monoclinic ordered Ge₁.₅Si₁.₅N₄ (space group Pm), biaxial ε∥ = +1.5%, (001) plane
functional: MACE-MPA-0 (machine-learned potential)
strain energy Es: 5.737 meV/atom
average of the two in-plane principal stresses (tension taken as positive): 5.200 GPa

vanadium diselenide, two-dimensional crystal
functional: PBEsol
remark: without LO-TO splitting
highest-frequency Γ mode without LO–TO splitting: 368 cm-1

Pb3ZrSn2O9 (space group P-3m1)
functional: LAK
calculated smallest valence-to-conduction band gap at the same k-point: 3.320 eV

CdS (space group P63mc)
functional: LDA
mean atomic volume: 24.4 Å^3/atom
measured: CdS (F-43m): volume 24.81 Å³/atom (diffraction)

trigonal ordered Sn₀.₂₅Si₀.₇₅ (space group P3m1), +1.6% equibiaxial strain in (0001), other strain components zero
functional: PET-OMAD-S (machine-learned potential)
strain energy Es: 6.029 meV/atom
average of the two in-plane principal stresses (tension taken as positive): 2.520 GPa

BaSrSnTiO6 (space group Pmm2)
functional: TPSS
formation energy per atom: -2.77 eV/atom

hexagonal Fe1 O2 Zn1 (space group P-6m2)
functional: r2SCAN
remark: not the ground state
density of states within about 0.2 eV of the Fermi energy: 0.687 states/eV per atom
average band velocity magnitude at EF: 1.665 10⁵ m/s
spin polarisation in the vicinity of the Fermi level: -96.13 %
highest spin magnetic moment among all atomic sites: 3.662 Bohr magnetons

trigonal Cr1 N4 Nb1 Ta2 (space group P3m1), +3.6% equibiaxial strain in (0001), other strain components zero
functional: PET-MAD-S 1.6 (machine-learned potential)
strain energy Es: 43.91 meV/atom
average of the two in-plane principal stresses (tension taken as positive): 14.55 GPa

rhombohedral ordered In₀.₄Ga₀.₆As₀.₆Sb₀.₄ (space group R3m)
functional: PET-OMat-S (machine-learned potential)
formation energy per atom: -0.15 eV/atom

cubic Co1 Ni1 Si1 (space group F-43m)
functional: r2SCAN
density of states within about 0.2 eV of the Fermi energy: 1.161 states/eV per atom
average band velocity magnitude at EF: 2.648 10⁵ m/s
spin polarisation in the vicinity of the Fermi level: -63.48 %
highest spin magnetic moment among all atomic sites: 1.670 Bohr magnetons

orthorhombic Nb1 S4 Ti1 (space group Cmmm)
functional: PBE
mean atomic volume: 20.2 Å^3/atom

trigonal Cd1 Mg2 Se6 Zn3 (space group P3m1), biaxial ε∥ = +1%, (11-20) plane
functional: mBJ
calculated smallest valence-to-conduction band gap at the same k-point: 2.431 eV

S4 Se2 V1 W2, two-dimensional crystal
functional: RPBE
magnetization M: 0.03 μB/atom

trigonal silicon dioxide (space group P3₁21)
functional: PBE+D3
calculated smallest valence-to-conduction band gap at the same k-point: 6.538 eV
measured: SiO2 (P42/mnm): optical gap 8.75 eV (single crystal, 290 K, optical absorption threshold)

BiSbSe2Te, sheet, +4% uniaxial strain along a shortest lattice vector, other dimensions held
functional: HSE06
calculated smallest valence-to-conduction band gap at the same k-point: 1.573 eV

cubic potassium germanium iodide (space group Pm-3m)
functional: LDA
Poisson's ratio νH in the Hill approximation: 0.272
longitudinal sound velocity vl (polycrystalline): 3.097 km/s
shear sound speed (polycrystalline): 1.734 km/s
θD from elastic constants: 171.0 K

orthorhombic Ni1 Pd1 (space group Pmmn), in the ferromagnetic phase
functional: PBE
magnetization M: 0.53 μB/atom

ordered W₀.₅Mo₀.₅Te₂, two-dimensional crystal, in-plane strain: +1.2%, biaxial
functional: PBEsol
strain energy Es: 3.955 meV/atom
average in-plane stress σ2D (+ tensile, − compressive): 1.508 N/m

hexagonal tungsten disilicide (space group P6₂22)
functional: PBEsol
mean atomic volume: 13.3 Å^3/atom
measured: WSi2 (I4/mmm): volume 13.48 Å³/atom (diffraction)

Cd3HgTe4 (space group P-43m), at 2 GPa
functional: HSE06@PBE
calculated smallest valence-to-conduction band gap at the same k-point: 1.165 eV
measured: Cd0.75Hg0.25Te (alloy, F-43m): optical gap 1.15 eV (film, electrodeposited as x = 0.72, annealed at 300 C with Hg loss, optical absorption)

tetragonal K1 O6 Y1 Zr2 (space group P4/mmm)
functional: PBEsol
formation energy per atom: -3.19 eV/atom

cubic perovskite cesium magnesium fluoride, at the lattice parameters of RbMgF₃
functional: PBE
mean NN distance: 2.232 angstrom
average distance from the Cs site to its 12 nearest neighbors: 2.915 angstrom

orthorhombic ordered Hf₀.₂₅Zr₀.₂₅Ti₀.₅N (space group Pmmm)
functional: PBEsol
mean atomic volume: 10.6 Å^3/atom

tetragonal Ag2 Na1 P1 S4 (space group I-42m)
functional: PET-OMat-S (machine-learned potential)
formation energy per atom: -0.44 eV/atom